First-principles data

compound & space group & case & experiment & method & remark & result \\
\hline
FeSi₄V₃ & R3 & cell parameters taken from Mn₃FeSi₄ & - & DFT-LDA & - & density of states within about 0.2 eV of the Fermi level 0.583 states/eV per atom \\
CsCl-type LaZn & Pm-3m & (111)-plane biaxial strain: -1% & unstrained LaZn (Pm-3m): volume = 26.37 Å³/atom (diffraction) & DFT-LDA & - & volume 24.4 Å³ per atom \\
CoIrTa & Imma & - & - & r²SCAN & - & net magnetic moment 0.52 μB per atom \\
GeO₄Zr & Cmmm & - & - & rigid-ion Morse (force field) & - & shear modulus (Hill average) 135.2 GPa; Young's modulus (Hill average) 348.4 GPa; Poisson's ratio (Hill average) 0.288; longitudinal speed of sound in a polycrystal 8.931 km/s; transverse speed of sound in a polycrystal 4.870 km/s; elastic Debye temperature 725.8 K \\
Na9Sn4 & Cmcm & +2% biaxial strain in the (001) plane & Na9Sn4 (Cmcm): a = 5.42, b = 9.39, c = 29.62 Å (diffraction, on the paper's own axes) & r²SCAN & - & lattice constant a 5.496 Å; lattice constant b 9.530 Å; lattice constant c 28.82 Å; density 2.999 g/cm³; mean distance to the nearest neighbour 3.129 Å; shortest distance from Na to its first shell of neighbours 3.130 Å \\
AsPSe₂Te & - & nanosheet, +3% in-plane uniaxial strain perpendicular to the shortest lattice vector & - & revPBE+D3(BJ) & - & theoretical band gap 0.00 eV \\
HfV3Si4 & Pmm2 & - & - & r²SCAN & doubtful: it includes the strain energy of another functional's geometry & formation energy -0.29 eV per atom \\
Fe2PtPdNi4 & Pmmm & -1% biaxial strain in the (001) plane & - & GGA-PBEsol & - & net magnetic moment 1.16 μB per atom \\
BGaNSb & P3m1 & - & - & MACE-MPA-0 (machine-learned potential) & - & lowest optical phonon at the zone centre (negative if imaginary) 74.02 cm⁻¹ \\
Al₂As₃In & P3m1 & - & - & PBE+D3(BJ) & - & theoretical smallest direct gap 0.798 eV \\
N₈SiZr₅ & R-3m & - & - & r²SCAN+rVV10 & - & theoretical smallest direct gap 1.278 eV \\
BrInO & Fddd & - & - & GGA-PBE & - & density 6.176 g/cm³; mean distance to the nearest neighbour 2.358 Å; lattice constant a 8.021 Å; lattice constant b 9.932 Å; lattice constant c 11.38 Å; mean distance from the Br site to its 2 nearest neighbours 2.726 Å \\
B₈CrFe & P2/m & (001)-plane biaxial strain: -1.2% & - & LAK & doubtful: the average over energy may be far from the value at the Fermi level itself, and can even change the other way & density of states within about 0.2 eV of the Fermi level 0.097 states/eV per atom \\
BaO₂SeZr & P4/mmm & external pressure of 2.5 GPa & - & HSE06@PBE & - & theoretical band gap 2.94 eV \\
C₂N₂Nb₃Zr & Pm & cell parameters taken from TaNb₃C₂N₂ & - & LAK & - & theoretical band gap 0.00 eV \\
SeTeTi & P-6m2 & cell parameters taken from MoSeTe & - & r²SCAN & - & density of states within about 0.2 eV of the Fermi level 0.630 states/eV per atom \\